Simulation summary

Compound; Symmetry; System; Method; Volume [Å³ per atom]; experiment
ilmenite MgO3Sn; -; -; rigid-ion Morse (force field); 11.5; -
orthorhombic tridymite (O2Si); C222_1, No. 20; under uniaxial strain of -4.5% in the [010] direction; non-SCC DFTB (tight binding); 14.2; unstrained O2Si (C2221): volume = 15.08 Å³/atom (diffraction)